Simulation summary

crystal; symmetry; case; method; remark; result; measured
Ge3C; R3m; (11-20) slab, 5.5 Å film; PBE; -; workfunction 4.61 eV; -
wurtzite CdO; P63mc; Al substituting for Cd, 1 in 18; PBEsol; -; "lattice parameter a 3.592 Å; c-axis lattice parameter 5.694 Å; average distance from the impurity site to the 4 nearest atoms 1.809 Å; lattice volume change on a per-atom basis -2.375 %"; -
ordered Ge0.125Si0.875; C2/m; neutral Ge vacancy defect (Vac(Ge)), 32-atom cell, Ge-rich; PET-OMat-S (machine-learned potential); doubtful: the cell, or its vacuum, may be too small for this result; ΔE_f 3.08 eV; -
Li4H4SeSO10; P1; -; MACE-MPA-0 (machine-learned potential); -; mean atomic volume 11.6 Å^3/atom; -
ordered Hf0.5Zr0.5O2; Cmmm; substitutional Cu on the Zr site (Cu(Zr)), 1 in 4; HSEsol; -; "computed largest spacing between adjacent energy levels near the Fermi level 4.135 eV; computed occupied-unoccupied gap 0.000 eV"; -
ordered In1.5Al0.5O3; R3; substitutional Ge on the In site (Ge(In)) (site 1 of 3), 1 in 12; PBEsol; -; "lattice parameter a 5.334 Å; c-axis lattice parameter 13.99 Å; average distance from the impurity site to the 6 nearest atoms 1.992 Å; lattice volume change on a per-atom basis -0.628 %"; -
CoNi3Si2; P21/m; -; PBE; -; density of electronic states g(E) within roughly 0.4 eV on either side of the Fermi level 0.511 states/eV per atom; -
BaSiN2; Cmce; (001) slab, 3.8 Å film; HSE06@PBE; -; computed electronic band gap 2.40 eV; bulk BaSiN2 (Cmce): band gap = 4.1 eV (powder, diffuse reflectance)
Hf2TiCN2; Imm2; neutral C-on-N antisite (site 2 of 2), 30-atom cell, from the pure elements; r2SCAN; doubtful: it includes the strain energy of another functional's geometry; ΔE_f 1.68 eV; -
AuAgSn2; P-3m1; (10-10) slab, 7.4 Å film; LDA; -; density of electronic states g(E) within roughly 0.2 eV on either side of the Fermi level 0.560 states/eV per atom; -
WTi3N4; P-3m1; -; PBE; -; density of electronic states g(E) within roughly 0.4 eV on either side of the Fermi level 0.434 states/eV per atom; -
NbPSe; Immm; -; r2SCAN; -; density of electronic states g(E) within roughly 0.2 eV on either side of the Fermi level 0.381 states/eV per atom; -
MgSn5O6; Pmm2; -; SevenNet-l3i5+D3(BJ) (machine-learned potential); -; mean atomic volume 17.5 Å^3/atom; -
ordered GaTe0.5Se0.5; R3m; sheet, 2 layers; PBE+D3(BJ); -; "mean NN distance 2.513 Å; vertical distance between the top and bottom atoms 13.03 Å; mean interlayer d-spacing 8.124 Å"; -
ordered Sc0.75In0.25N; Cmmm; neutral N vacancy defect (Vac(N)) (next to 1 In and 5 Sc), 32-atom cell, from the pure elements; PBEsol; -; ΔE_f 3.11 eV; -
CoPtNi; -; (001) film, about 13 Å thick ({0001} on the underlying hexagonal axes); PBEsol; -; "density of electronic states g(E) within roughly 0.2 eV on either side of the Fermi level 1.275 states/eV per atom; degree of spin polarisation around E_F -68.70 %; maximum local spin moment 1.904 Bohr magnetons"; -
ordered SrZr0.5Ti0.5O3; I4/m; substitutional F on the O site (F(O)) (4-fold site), 16.7% F; LDA; doubtful; "net magnetic moment of the simulation cell (spin only) 0.017 Bohr magnetons; maximum local spin moment 0.011 Bohr magnetons"; -
Ti3CoNi4Si4; Pm; neutral Ni vacancy defect (Vac(Ni)) (site 3 of 4), 24-atom cell, from the pure elements; MACE-MPA-0 (machine-learned potential); -; ΔE_f 1.66 eV; -
BaCd2P2; P-3m1; substitutional Sn on the P site (Sn(P)), 1 in 12; LDA; doubtful: it includes the strain energy of another functional's geometry; substitution energy E_sub 1.67 eV; -
FePtNi2; Pmmm; (110) surface, 4.1 Å film; LDA; -; workfunction 5.51 eV; -
strontiofluorite (SrF2); -; (111) slab, 6.6 Å film; PBEsol; -; ionization energy 7.71 eV; SrF2 (Fm-3m): ionisation energy = 10.96 eV (printed as work function, counted from valence band top)
La4CuNiO8; Cmmm; -; PET-OMat-S (machine-learned potential); -; mean atomic volume 14.6 Å^3/atom; -
Ca3Ag3As2P; P-62m; -; MS2; doubtful: it includes the strain energy of another functional's geometry; E_mix (ref. CaAgAs and CaAgP, both P-62m) 10.04 meV per atom; -
ScHf5; P-62m; -; PBE; -; density of electronic states g(E) within roughly 0.2 eV on either side of the Fermi level 0.649 states/eV per atom; -
PdS2; Pbca; (100) surface, 8.3 Å film; PBEsol; doubtful: it includes the strain energy of another functional's geometry; surface energy γ 0.77 J/m^2; -
ordered Hf0.25Zr0.25Ti0.5O2; Pm; substitutional N on the O site (N(O)) (site 1 of 8), 12.5% N; LDA; -; "computed largest spacing between adjacent energy levels near the Fermi level 1.980 eV; computed occupied-unoccupied gap 0.125 eV"; -
hexagonal-diamond Ge; P63/mmc; -; GFN1-xTB (tight binding); -; mean atomic volume 24.3 Å^3/atom; Ge (Fd-3m): volume = 22.64 Å³/atom (298 K, diffraction)
vacancy-ordered double perovskite Cs2TeCl6; Fm-3m; (111) surface, 12.1 Å film; PBE; -; conduction band minimum below the vacuum level 3.59 eV; -
ordered Zr0.5Ti0.5PdSi2; Pm; neutral Si vacancy defect (Vac(Si)) (site 2 of 4), 32-atom cell, from the pure elements; PET-OMat-S (machine-learned potential); -; ΔE_f 0.84 eV; -
GeC3; P-4m2; -; PBE; -; "density 5.154 g cm⁻³; mean NN distance 1.730 Å; mean separation ⟨d⟩ between germanium and its 4 closest neighbors 1.923 Å; mean separation ⟨d⟩ between carbon and its 4 closest neighbors 1.751 Å"; -
MnVN2; R-3m; (11-20) surface, 7.2 Å film; revPBE; -; "density of electronic states g(E) within roughly 0.2 eV on either side of the Fermi level 0.645 states/eV per atom; degree of spin polarisation around E_F -0.77 %; maximum local spin moment 3.741 Bohr magnetons"; -
Fe3Co2; I4/mmm; (001) slab, 21.1 Å film; PBEsol; -; "density of electronic states g(E) within roughly 0.2 eV on either side of the Fermi level 0.865 states/eV per atom; degree of spin polarisation around E_F -61.61 %; maximum local spin moment 2.913 Bohr magnetons"; -